{"formula": "NiAl₂", "sg": "#225", "xc": "DFT (r2SCAN)", "remark": "without LO-TO splitting", "highest phonon wavenumber at q = 0 (without LO–TO splitting) [cm⁻¹]": 319}
{"formula": "MgLi6Zn", "sg": "P4/mmm", "xc": "DFT (r2SCAN)", "mass per unit volume [g/cm^3]": 1.520, "average nearest-neighbor distance [angstrom]": 2.827, "length of lattice vector a [angstrom]": 4.789, "c-axis lattice parameter [angstrom]": 6.256, "avg. NN distance at the Li site (12 neighbors) [angstrom]": 2.994}
{"formula": "FeCl2", "sg": "R-3m", "case": "+1.5% biaxial strain in the (0001) plane, other dimensions held", "observed": "unstrained FeCl2 (R-3m): saturation moment per atom 1.467 μB (single crystal, in a saturating field, 4.2 K, saturation magnetisation above the metamagnetic transition)", "xc": "DFT-PBEsol", "net magnetic moment μ [Bohr magnetons per atom]": 1.3}
{"formula": "ordered Ga₀.₅Sc₀.₂₅Al₀.₂₅N", "sg": "#160", "xc": "DFT-PBE", "harmonic mean of the directional hole effective masses [m_e]": 0.683}
{"formula": "La₃FeAl₂O₉", "sg": "#123", "case": "-3% uniaxial strain parallel to [001]", "xc": "DFT-PBE", "electronic density of states near the Fermi level (within about 0.4 eV) [states/eV per atom]": 0.213, "E(ε) − E(0) [meV/atom]": 9.291, "uniaxial stress (+ tensile, − compressive) [GPa]": -8.682}
{"formula": "ordered In₀.₅Al₀.₅GaO₃", "sg": "#8", "case": "+2.4% uniaxial strain parallel to [100]", "xc": "DFT (r2SCAN)", "length of lattice vector a [angstrom]": 11.71, "lattice parameter b [angstrom]": 3.047, "c-axis lattice parameter [angstrom]": 6.276, "mass per unit volume [g/cm^3]": 5.823, "average nearest-neighbor distance [angstrom]": 1.888, "d_min(In–first shell) [angstrom]": 2.004}
{"formula": "ordered AgAl₀.₅Ga₀.₅S₂", "sg": "#82", "xc": "DFT-PBEsol", "formation energy per atom [eV per atom]": -0.6}
{"formula": "Ta₂V₂TiC₅", "sg": "#139", "xc": "DFT (r2SCAN)", "volume per atom [A^3/atom]": 10}
{"formula": "HfZrO4", "sg": "P-4m2", "case": "+1.2% biaxial strain in the (100) plane", "xc": "PET-MAD-S 1.6 (machine-learned potential)", "E(ε) − E(0) [meV/atom]": 2.975, "average in-plane stress (tensile positive) [GPa]": 3.419}
{"formula": "CdSiAsBr", "sg": "P3m1", "xc": "SevenNet-l3i5 (machine-learned potential)", "remark": "doubtful: it includes the strain energy of another functional's geometry", "formation energy per atom [eV per atom]": 0.1}
{"formula": "GdNi₃Si₂", "sg": "#74", "xc": "PBE+U", "formation energy per atom [eV per atom]": -0.7}
{"formula": "TiSSe", "sg": "#186", "case": "lattice parameters set to MoSSe values", "xc": "DFT (r2SCAN)", "electronic density of states near the Fermi level (within about 0.2 eV) [states/eV per atom]": 0.202}
{"formula": "ordered BaZr₀.₅Ti₀.₅O₃", "sg": "#225", "xc": "DFT-PBE", "remark": "doubtful: it includes the strain energy of another functional's geometry", "formation energy per atom [eV per atom]": -3.2}
{"formula": "Ta5W2C7", "sg": "R-3m", "case": "+0.75% biaxial strain in the (0001) plane", "xc": "DFT (r2SCAN)", "electronic density of states near the Fermi level (within about 0.4 eV) [states/eV per atom]": 0.347, "E(ε) − E(0) [meV/atom]": 2.417, "average in-plane stress (tensile positive) [GPa]": 4.645}
{"formula": "Ca2CuO2Br2", "case": "sheet, +2.4% biaxial strain in its plane", "xc": "DFT (r2SCAN)", "calculated band gap [eV]": 0.0}
{"formula": "CdSnF₆", "sg": "#148", "case": "under biaxial strain of +4.5% in the (0001) plane", "xc": "DFT-PBE", "static dielectric constant κ": 6}
{"formula": "sphalerite (ZnS)", "case": "under biaxial strain of +1% in the (001) plane", "xc": "DFT (LDA)", "E(ε) − E(0) [meV/atom]": 1.015, "average in-plane stress (tensile positive) [GPa]": 0.973}
{"formula": "MoGePt", "sg": "#107", "xc": "LAK", "Fermi velocity averaged over the Fermi surface [10⁵ m/s]": 4.869}
{"formula": "Fe₂Ni", "sg": "#164", "xc": "WC", "electronic density of states near the Fermi level (within about 0.2 eV) [states/eV per atom]": 1.155, "Fermi velocity averaged over the Fermi surface [10⁵ m/s]": 2.689, "DOS spin polarization near E_F [%]": -18.78, "maximum local spin moment [Bohr magnetons]": 2.392}
{"formula": "PbSrZr₂O₆", "sg": "#38", "case": "lattice parameters set to BaSrZr₂O₆ values", "xc": "HSE06@PBE", "calculated band gap [eV]": 5.0}
{"formula": "La₅Bi₃", "sg": "#193", "xc": "DFT-PBEsol", "mass per unit volume [g/cm^3]": 8.330, "average nearest-neighbor distance [angstrom]": 3.271, "length of lattice vector a [angstrom]": 9.580, "c-axis lattice parameter [angstrom]": 6.629, "first-shell ⟨d⟩ at the La site [angstrom]": 3.570}
{"formula": "K2V2B2O7", "sg": "P-31c", "xc": "DFT (r2SCAN)", "maximum local spin moment [Bohr magnetons]": 1.780}
{"formula": "SrAlSn", "sg": "P63/mmc", "case": "on the lattice of SrGaSn", "xc": "DFT (r2SCAN)", "average nearest-neighbor distance [angstrom]": 2.926, "avg. NN distance at the Al site (7 neighbors) [angstrom]": 3.054}
{"formula": "LaNi₂P₂", "sg": "#139", "case": "lattice parameters set to LaNi₂Ge₂ values", "xc": "DFT-PBEsol", "electronic density of states near the Fermi level (within about 0.2 eV) [states/eV per atom]": 0.558}